When Ba2 P2 S6 (P2₁/c) is calculated with hybrid DFT (HSE06), the theoretical energy gap is 4.30 eV. Measurements on it find a band gap of 4.3 eV (powder, 295 K, UV-vis diffuse reflectance). We ran r²SCAN+rVV10 on Na1 Nb1 O2 (P6₃/mmc) and found that its cell volume per atom is 10.8 Å^3/atom. When it is measured, the volume is 11.01 Å³/atom (diffraction). We ran DFT (r2SCAN) on Ni1 Zr2 (Cmcm) and found that its cell volume per atom is 18.9 Å^3/atom. Measurements on Ni1 Zr2 (I4/mcm) find a volume of 18.47 Å³/atom (diffraction). When H|Ge1Si2|H at +1.5% strain with 6×10¹² holes per cm² is calculated with LDA (rigid bands), the Stark shift of the band gap is 68 meV.